Computed values

[HSE06] WSb2O6 (space group Pc): V/N = 14 Å³/atom [measured: WSb2O6 (P-1): volume 14.04 Å³/atom (295 K, diffraction)]
[r2SCAN+rVV10] Ba2Ni2Ir (space group R-3m): V/N = 29 Å³/atom
[r2SCAN+D4] HfZr (space group R-3m): V/N = 23 Å³/atom
[r²SCAN] SrN2 (space group I4/mmm): V/N = 15 Å³/atom
[r2SCAN+rVV10] K2NaInP2 (space group Ibam): V/N = 27 Å³/atom [measured: volume 27.34 Å³/atom (diffraction)]
[HSE06] BiAsO3 (space group P213): V/N = 18 Å³/atom
[r²SCAN] ZnIn2SiAs4 (space group I-42m): V/N = 25 Å³/atom
[r2SCAN+rVV10] Gd2CoIrB4 (space group P21/m): V/N = 12 Å³/atom
[HSE06] BeBCN3 (space group P63/m): V/N = 11 Å³/atom
[HSEsol] La2Ti4O11 (space group P21): V/N = 11 Å³/atom
[HSE06+D3] BaCu2O4 (space group I41/a): V/N = 13 Å³/atom
[r²SCAN] MgBeSi (space group P63/mmc): V/N = 15 Å³/atom